First-principles data

formula; symmetry; case; theory; remark; result; measured
Ca3NbFe2S9; P-3m1; on the lattice of Sr3NbFe2S9; PBEsol+DMFT; -; "largest long-lived d-shell local moment in the paramagnetic state 2.694 μ_B; highest instantaneous on-site magnetic moment of the d electrons 2.926 μ_B"; -
Sc3Au2Ga; #123; -; WC; -; density of electronic states g(E) within roughly 0.2 eV on either side of the Fermi level 0.672 states/eV per atom; -
La2AlSi2; #71; -; r2SCAN+SOC; -; volume per atom 23.6 Å³ per atom; -
AgZn5; #216; -; r²SCAN; doubtful; ΔE relative to P-62m 67.00 meV/atom; -
Ti6Co5Fe; #71; -; GGA-PBEsol; -; formation energy from the elements -0.42 eV atom⁻¹; -
BaSrCdLaTe4; #74; Imma configuration, 50% heteroatomic pairs; r²SCAN; -; "mass density 5.620 g/cc; mean nearest-neighbour distance 3.240 Å; lattice parameter a 9.340 Å; unit-cell edge length b 9.390 Å; cell length c 13.30 Å"; -
CrGa3; I4/mmm; -; r²SCAN; not the ground state; "density of electronic states g(E) within roughly 0.2 eV on either side of the Fermi level 0.332 states/eV per atom; DOS spin polarization near E_F 1.09 %; largest local spin magnetic moment μ_spin 2.954 μ_B"; -
Co2CuSi2; #160; -; HSE; -; density of electronic states g(E) within roughly 0.2 eV on either side of the Fermi level 0.223 states/eV per atom; -
Ta4CoNi; #67; -; GGA-PBEsol; -; density of electronic states g(E) within roughly 0.4 eV on either side of the Fermi level 0.911 states/eV per atom; -
Ag4Cd2SiGeSe4Te4; #5; -; mBEEF; doubtful: it includes the strain energy of another functional's geometry; formation energy from the elements -0.31 eV atom⁻¹; -
FeIr4In3; #123; -; GAM; doubtful: it relaxed to a cell whose proportions differ from the given one's by over 8%; "density of electronic states g(E) within roughly 0.2 eV on either side of the Fermi level 0.577 states/eV per atom; DOS spin polarization near E_F -43.65 %; largest local spin magnetic moment μ_spin 3.423 μ_B"; -
GeSe; Pmma; -; HSE; doubtful: it includes the strain energy of another functional's geometry; formation energy from the elements -0.22 eV atom⁻¹; GeSe (Pnma): formation enthalpy = -50.3 kJ/mol (298.15 K)
Rb5AgO2Te; #123; -; GGA-PBEsol; doubtful; hole conductivity effective mass (directional harmonic mean) 1.891 m_0; -
Ag2TiF6; P-31m; -; DD-PBE0; -; calculated E_g^dir 5.620 eV; -
WSe2; #187; under 8 GPa; DFT-LDA; -; electron band mass 0.41 m_0; -
C12H12O4; #12; -; rVV10; without LO-TO splitting; maximum zone-center phonon frequency (no LO-TO splitting) 3082 1/cm; -
hexagonal diamond Si; #194; shear strain of +2.25% between the [0001] and [1-100] directions; HSE; -; "mean nearest-neighbour distance 2.346 Å; shortest Si–neighbor distance in the first coordination shell 2.344 Å; d_max from Si to its first coordination shell 2.369 Å"; -
Na2SrCdSb2; #115; -; PET-OMAD-S (machine-learned potential); -; "C44 6.15 GPa; ν_VRH 0.303; aggregate compressional wave velocity V_P 2.897 km/s; speed of sound (shear waves, polycrystal) 1.541 km/s; θ_D from elastic constants 162.5 K"; -
CsSrCO3F; P-6m2; -; TASK; -; electron band mass 1.43 m_0; -
Ruddlesden-Popper Sr2SnO4; I4/mmm; at 3 GPa; LAK; -; electron band mass 0.37 m_0; -
BaTiS3; #221; -; HSE; doubtful; calculated band-gap energy 0.38 eV; BaTiS3 (quasi-1D hexagonal, P63cm): band gap = 0.35 eV (polarised infrared transmission)
Nb2P3; C2/m; -; GGA-PBEsol; -; formation energy from the elements -0.67 eV atom⁻¹; -
HfZrSe2Te2; #164; cell parameters taken from HfTiSe2Te2; rMS-RPBEl; doubtful; density of electronic states g(E) within roughly 0.2 eV on either side of the Fermi level 0.281 states/eV per atom; -
Hf2CoCu3Al2; P3m1; -1.6% uniaxial strain along [11-20]; r²SCAN; -; volume per atom 14.6 Å³ per atom; -
C12H12N2Te2; #2; -; r2SCAN+D3(BJ); -; hole conductivity effective mass (directional harmonic mean) 1.295 m_0; -
La2Hf2O5Se2; I4/mmm; -; SevenNet-0 (machine-learned potential); -; "C44 28.52 GPa; ν_VRH 0.306; aggregate compressional wave velocity V_P 4.533 km/s; speed of sound (shear waves, polycrystal) 2.396 km/s; θ_D from elastic constants 301.0 K"; -
YScSe2O6F2; #6; (010)-plane biaxial strain: +0.8%; MACE-MPA-0 (machine-learned potential); -; "strain energy 0.938 meV/atom; average in-plane stress (tensile positive) 1.132 GPa"; -
Pt; #166; (0001) biaxial strain, ε_∥ = +2%, ε_⊥ = 0; optB88-vdW; -; "density of electronic states g(E) within roughly 0.2 eV on either side of the Fermi level 1.998 states/eV per atom; average band velocity magnitude at E_F 3.203 10⁵ m/s"; -
K3AgH4; #44; -; GGA-PBEsol; -; formation energy from the elements -0.13 eV atom⁻¹; -
CoCuAl12; #148; -; TM; -; density of electronic states g(E) within roughly 0.4 eV on either side of the Fermi level 0.405 states/eV per atom; -
tetragonal SrWO4; -; (110)-plane biaxial strain: -2.4%; HSE; -; "calculated E_g^dir 5.986 eV; strain energy 8.127 meV/atom; average in-plane stress (tensile positive) -3.201 GPa"; -
RuAgF6; #148; under uniaxial strain of -1.2% in the [0001] direction; HSE; doubtful: the cell may not be fully relaxed; strain energy -0.174 meV/atom; -